Computed values

With PET-OMat-S (machine-learned potential), we obtain for Mn₂W₃Sn (Cmmm, no. 65) a lowest optical phonon at the zone centre (negative if imaginary) of 100.2 cm⁻¹.

With rSCAN, we obtain for tetragonal SiS2 (I-42d) a volume of 22.3 Å³ per atom. As measured, it has a volume of 21.34 Å³/atom (diffraction).

With optB88-vdW, we obtain for NbTa2VC3 (R3m) a calculated band gap of 0.00 eV.

With DFT-PBEsol, we obtain for CoZn₂Ge (P6₃/mmc, no. 194) a volume of 13.5 Å³ per atom.

Calculations on MgPbSSe (R3m) (-1.2% uniaxial strain along [0001]) with GLLB-SC yield a calculated smallest direct gap of 2.039 eV.

With DFT-r2SCAN, we obtain for Cd₂InSbO₆ (R3, no. 146) a hole mass (harmonic mean over directions) of 2.406 m_e, a shear modulus (Hill average) of 69.54 GPa, a Young's modulus (Hill average) of 182.9 GPa, an elastic constant C11 of 298.6 GPa and an elastic constant C12 of 150.3 GPa.

Calculations on CBr₂Se₄ (Pna2₁, no. 33) (under 1 GPa) with rVV10 yield a volume of 25.6 Å³ per atom. Measurements on CBr2Se4 (Pna21) at ambient pressure find a volume of 26.82 Å³/atom (diffraction).

Calculations on Ta₈Re (I4/mmm, no. 139) with DFT-r2SCAN yield an elastic constant C33 of 340.6 GPa, an elastic constant C44 of 79.09 GPa, a Poisson's ratio (Hill average) of 0.332, a longitudinal speed of sound in a polycrystal of 4.386 km/s, a transverse speed of sound in a polycrystal of 2.202 km/s and an elastic Debye temperature of 282.7 K.